| formula | space group | case | functional | remark | result | experiment |
|---|---|---|---|---|---|---|
| MnCl2 | Pbcn | - | r2SCAN+U+rVV10 | - | ΔHf -1.63 eV atom⁻¹ | MnCl2 (R-3m): formation enthalpy -481.3 kJ/mol (298 K) |
| triclinic CdMgB2O5 | P1, triclinic | - | HSE06 | - | calculated energy gap 4.55 eV | - |
| rhombohedral USrO4 | - | - | r2SCAN | - | atomic volume 13.7 Å³/atom | - |
| tetragonal FeTe | I-4m2, tetragonal | - | r2SCAN | - | atomic volume 28.1 Å³/atom | FeTe (P63/mmc): volume 17.67 Å³/atom (diffraction) |
| Ca7N | R-3 | - | r2SCAN+rVV10 | - | calculated density 1.77 g/cm³; energy relative to competing phases 15 meV atom⁻¹; cohesive energy (E_coh) 2.87 eV atom⁻¹; N(EF) 0.92 per eV per atom | - |
| hexagonal GaScO3 | P6_3/mmc, hexagonal | - | HSE06 | - | calculated energy gap 4.70 eV | - |
| orthorhombic Co5U2B4 | Fmmm, orthorhombic | compare: mixture | PBE | - | equilibrium volume V0 (GGA-PBE) 11.10 Å³/atom; GGA-PBE formation energy E_form -0.393 eV atom⁻¹; maximum atomic magnetic moment (PBE) 0.96 μB | - |
| tetragonal HSCl | P-4, tetragonal | - | r2SCAN+D4 | - | calculated density 2.01 g/cm³; energy relative to competing phases 201 meV atom⁻¹ | - |
| Zn2PtO4 | Imma | - | DD-r2SCANH with spin-orbit coupling | - | calculated energy gap 2.83 eV | - |
| RbRuF6 | R-3 | - | r2SCAN | - | calculated min. direct gap 2.28 eV | - |
| Re5Os2B4 | R3m | - | r2SCAN | - | ΔHf -0.23 eV atom⁻¹ | - |
| hexagonal W2TaLuB8 | P6/mmm, hexagonal | - | r2SCAN | - | G 197 GPa; modulus of elasticity 479 GPa | - |
| MnScTiO4 | Cmc21 | - | r2SCAN+U | - | atomic volume 10.8 Å³/atom | - |
| rhombohedral Mn2ReLiH6 | R-3, rhombohedral | - | r2SCAN+rVV10 | - | magnetization M 0.00 μB per atom | - |
| orthorhombic CrV | Cmmm, orthorhombic | - | r2SCAN | - | magnetization M 0.00 μB per atom | - |
| InSb-I | - | - | r2SCAN | - | ΔHf -0.25 eV atom⁻¹ | formation enthalpy -30.5 kJ/mol |
| cubic GaMn3B | Pm-3m, cubic | - | r2SCAN | - | maximum local magnetic moment 3.03 μB; magnetic polarization J 1.72 T; magnitude of the spin polarisation of the Fermi-level density of states 16 %; magnetic energy difference ΔE = E_other − EFM (lowest-energy other order) 54 meV per magnetic atom | - |
| cubic GaMn3N | Pm-3m, cubic | - | r2SCAN | - | magnetization M 0.70 μB per atom | - |
| AlB2-type USi2 | - | - | r2SCAN | - | maximum local magnetic moment 2.08 μB; magnetic polarization J 0.00 T; magnitude of the spin polarisation of the Fermi-level density of states 0.0 %; magnetic energy difference ΔE = E_other − EFM (lowest-energy other order) -63 meV per magnetic atom | - |
| monoclinic EuH2S2 | P2_1/m, monoclinic | - | r2SCAN+U, with Eu²⁺ and U = 5 eV | - | energy position of the first unoccupied 4f state from r²SCAN+U 11.1 eV; top of the occupied 4f states (r2SCAN+U) 0.8 eV | - |
| Ta8W3Re5Se2 | P4mm | - | r2SCAN+rVV10 | - | ΔHf -0.41 eV atom⁻¹ | - |
| trigonal DyLiS2 | P-3m1, trigonal | - | vdW-DF3-opt2 | 4f moments left out | magnetization M 0.00 μB per atom | - |
| monoclinic Fe2LiF6 | C2/m, monoclinic | element: Li | r2SCAN+U | - | E_hull after complete Li extraction 96 meV atom⁻¹ | - |
| orthorhombic VAgRb2S4 | Fddd, orthorhombic | start: HSE06 | derived from G0W0 from HSE06 | - | G0W0 correction to the HSE06 band gap 0.57 eV | - |